{"compound": "HgAl2Po4", "space_group": "I-4", "method": "DFT (r2SCAN)", "calculated min. direct gap [eV]": 0.623}
{"compound": "parawollastonite-type cadmium metasilicate", "method": "hybrid DFT (HSE06)", "calculated min. direct gap [eV]": 4.464, "expt.": "band gap 5.1 eV (powder, 10 K, synchrotron UV-VUV luminescence excitation edge)"}
{"compound": "K6AsBi", "space_group": "P-6m2", "system": "biaxially strained by +1% in the (10-10) plane, cell otherwise fixed", "method": "hybrid DFT (HSE06)", "calculated min. direct gap [eV]": 0.489, "strain energy [meV atom⁻¹]": 0.636, "mean in-plane stress σ_∥ (positive = tensile) [GPa]": 0.283}
{"compound": "Sr2AgO2I", "space_group": "R-3m", "method": "hybrid DFT (HSE06)", "calculated min. direct gap [eV]": 3.952}
{"compound": "Ba2PbS3", "space_group": "P-3m1", "method": "r2SCAN+D3(BJ)", "calculated min. direct gap [eV]": 2.364}
{"compound": "SiI3At", "space_group": "Pmn21", "system": "at 6 GPa", "method": "DSH", "calculated min. direct gap [eV]": 2.302}
{"compound": "hexagonal Al4SiC4", "system": "(0001) in-plane biaxial strain of -3%", "method": "hybrid DFT (HSE06)", "calculated min. direct gap [eV]": 2.699, "hole effective mass (harmonic mean over directions) [m_e]": 0.966, "strain energy [meV atom⁻¹]": 33.58, "mean in-plane stress σ_∥ (positive = tensile) [GPa]": -17.02, "expt.": "unstrained Al4SiC4 (hexagonal wurtzite-type Al4SiC4, P63mc): smallest direct gap 3.2 eV (phase modulated spectroscopic ellipsometry)"}
{"compound": "RbKCu2C4", "space_group": "P-4m2", "system": "under 6 GPa pressure", "method": "hybrid DFT (HSE06)", "calculated min. direct gap [eV]": 2.740, "hole effective mass (harmonic mean over directions) [m_e]": 2.757}
{"compound": "Ga4Te2SeS", "space_group": "R3m", "method": "rVV10", "calculated min. direct gap [eV]": 0.224}
{"compound": "K2Sb2TeSe3", "space_group": "P1", "method": "DFT-LDA", "calculated min. direct gap [eV]": 1.218}
{"compound": "SnPt4S3Se7", "space_group": "P3m1", "system": "(0001) in-plane biaxial strain of -1.5%", "method": "GFN1-xTB (tight binding)", "remark": "doubtful: the result may owe much to the strain of another method's geometry", "calculated min. direct gap [eV]": 0.538}
{"compound": "KO (potassium peroxide)", "space_group": "Cmce", "method": "B1WC", "calculated min. direct gap [eV]": 3.932}
{"compound": "Cs4Mg2Cd2Sb3As", "space_group": "Fmm2", "system": "under 1 GPa pressure", "method": "hybrid DFT (HSE06)", "calculated min. direct gap [eV]": 0.964}
{"compound": "NaAg2AlH6", "space_group": "Fm-3m", "method": "hybrid DFT (HSE06)", "calculated min. direct gap [eV]": 2.019, "hole effective mass (harmonic mean over directions) [m_e]": 0.827}
{"compound": "Pb3CdSe2Te2", "space_group": "R-3m", "system": "+1.5% biaxial strain in the (11-20) plane, other dimensions held", "method": "hybrid DFT (HSE06)", "calculated min. direct gap [eV]": 1.249}
{"compound": "Ba2UP2O10", "space_group": "C2/m", "method": "HLE16", "calculated min. direct gap [eV]": 1.386}
{"compound": "CsTaF6 (cesium hexafluorotantalate)", "space_group": "R-3", "system": "cell parameters taken from TlTaF6", "method": "DD-r2SCANH", "calculated min. direct gap [eV]": 12.68}
{"compound": "C14H14N4O6", "space_group": "P-1", "system": "uniaxial [100] strain of +1.5%", "method": "r2SCAN+D3(BJ)", "calculated min. direct gap [eV]": 2.322}
{"compound": "RbNaAg2Se2", "space_group": "C2/m", "method": "HISS+SOC", "calculated min. direct gap [eV]": 3.358, "hole effective mass (harmonic mean over directions) [m_e]": 1.123}
{"compound": "Ba3Mg2Cu2As4", "space_group": "P-3m1", "method": "SCAN", "calculated min. direct gap [eV]": 0.708}
{"compound": "InAl3PAs3", "space_group": "P3m1", "method": "ωB97X", "calculated min. direct gap [eV]": 6.059}
{"compound": "C9H8ClNO3", "space_group": "P-1", "method": "DD-RSH-CAM", "calculated min. direct gap [eV]": 6.348}
{"compound": "Rb6OSe2", "space_group": "P-3m1", "method": "hybrid DFT (HSE06)", "calculated min. direct gap [eV]": 2.550}
{"compound": "Ag5Se2Cl", "space_group": "C2/m", "method": "vdW-DF-C09", "calculated min. direct gap [eV]": 1.327}